DFT results

When YPtGe3 (space group I4mm) is calculated with PET-OMat-S (machine-learned potential), the shear modulus (Hill average) is 18.81 GPa, the Young's modulus (Hill average) is 52.91 GPa, the elastic constant C11 is 132.4 GPa, the elastic constant C12 is 81.89 GPa, the elastic constant C13 is 71.21 GPa and the elastic constant C33 is 135.3 GPa.
When Na2Al2OSe3 (space group C2) is calculated with r2SCAN+D4, the hole mass (harmonic mean over directions) is 1.148 m_e.
We ran HSE06 on HfRuTiSi2 (space group I-4m2) (remark: without LO-TO splitting) and found that its highest zone-center phonon frequency is 540 cm⁻¹.
We ran PET-OMAD-S (machine-learned potential) on SrMg5Sb4 (space group P-3m1) and found that its volume is 27.6 Å³ per atom.
We ran HSE06+D3(BJ) on Ge2STe3 (space group Cm) and found that its theoretical band gap is 0.30 eV.
We ran HSE06 on Nb4GeSn3 (space group P-43m) (remark: without LO-TO splitting) and found that its highest zone-center phonon frequency is 260 cm⁻¹.
When MnCo3 (space group Pm-3m) is calculated with LAK, the net magnetic moment is 2.36 μB per atom. As measured, Co0.75Mn0.25 (alloy, Fm-3m) has a saturation moment per atom of 0.5 μB (magnetisation).
We ran GGA-PBEsol on Y2NiN2 (space group I4/mmm) and found that its elastic Debye temperature is 523.1 K.
When TeO2 (space group Pmc21) is calculated with r2SCAN+D3(BJ), the lowest optical phonon at the zone centre (negative if imaginary) is -44.08 cm⁻¹.
When TiRuCuSn (space group I-4m2) (on the lattice of TiRuIrSn) is calculated with OFR2, the density of states within about 0.2 eV of the Fermi level is 0.977 states/eV per atom and the mean Fermi velocity is 1.794 10⁵ m/s.
When Ca2Sn3Al (space group Cm) (at the lattice parameters of Ca2Ga3Al) is calculated with r2SCAN+SOC, the density of states within about 0.2 eV of the Fermi level is 0.423 states/eV per atom.
When BeAl2Te4 (space group I-4) is calculated with LDA, the volume is 27.6 Å³ per atom.
When Ga2AsPSe6Te2 (space group P1) is calculated with GGA-PBEsol (remark: without LO-TO splitting), the highest zone-center phonon frequency is 394 cm⁻¹.
We ran GGA-PBEsol on ErZnAsO (space group R-3m) (at the lattice parameters of LaZnAsO) and found that its spin polarisation near the Fermi level is -92.31 % and its largest spin moment on one atom is 2.635 μB.
We ran LDA (VWN) on NiAg2Si (space group I4/mmm) and found that its theoretical band gap is 0.00 eV.
When A15 V3Au (-1.2% isotropic strain within the (001) plane) is calculated with r2SCAN+SOC, the theoretical band gap is 0.00 eV. In the lab, unstrained V3Au (A15, Pm-3n) shows a band gap of 0 eV (a metal, no gap).
When CsCl-type RuAl (+0.75% isotropic strain within the (110) plane) is calculated with LDA (remark: without LO-TO splitting), the highest zone-center phonon frequency is 329 cm⁻¹.
We ran PET-OMat-S (machine-learned potential) on Ti2NbIn (space group P4/mmm) and found that its formation energy is -0.16 eV per atom.
When NiMoF6 (space group R-3) is calculated with PBEsol0, the theoretical smallest direct gap is 2.999 eV and the largest spin moment on one atom is 1.792 μB.
We ran GGA-PBEsol on Fr2BaSrF6 (space group Fm-3m) and found that its mean electronic relative permittivity is 2.396, its long-wavelength refractive index (mean over directions) is 1.548 and its birefringence (extraordinary less ordinary index) is 0.000.
We ran HSE06 on Cs2Rb2TeHI (space group Imm2) and found that its theoretical band gap is 2.78 eV.
We ran HSE03 on Cd2Mn2SeTe3 (space group P3m1) (at the lattice parameters of Cd2Zn2SeTe3) and found that its net magnetic moment is 1.25 μB per atom.
We ran LDA on B19 MoIr (space group Pmma) and found that its lowest optical phonon at the zone centre (negative if imaginary) is 112.7 cm⁻¹.
When Cs2HfBr5I (space group I4mm) (+2% strain along [110], no Poisson relaxation) is calculated with HSE06, the theoretical smallest direct gap is 3.830 eV.